Formula & Symmetry & System & Functional & Mean atomic volume [Å^3/atom] & measured \\
\hline
MgZn3STe3 & Amm2 & - & DFT (PBEsol) & 26.8 & - \\
Pb3SnSe3Te & Amm2 & - & DFT (LDA) & 28.1 & - \\
C6H2F4O2 & P2_1/c & 3 GPa & rVV10 & 9.2 & - \\
L12 PdCu3 & Pm-3m & +2% uniaxial strain along [001] & PET-OMAD-S (machine-learned potential) & 12.3 & unstrained PdCu3 (Pm-3m): volume = 12.56 Å³/atom (diffraction) \\
TaNbWMo & F-43m & - & HISS & 16.5 & - \\
PdSn3 & Pmmn & (001) in-plane biaxial strain of +1% & DFT (r2SCAN) & 23.6 & unstrained PdSn3 (Cmce): volume = 22.45 Å³/atom (diffraction) \\
C12H12Br4CuN2 & P-1 & - & rVV10 & 12.2 & volume = 12.62 Å³/atom (120 K, diffraction) \\
BaEr2MnO5 & Immm & - & DFT (r2SCAN) & 14.0 & - \\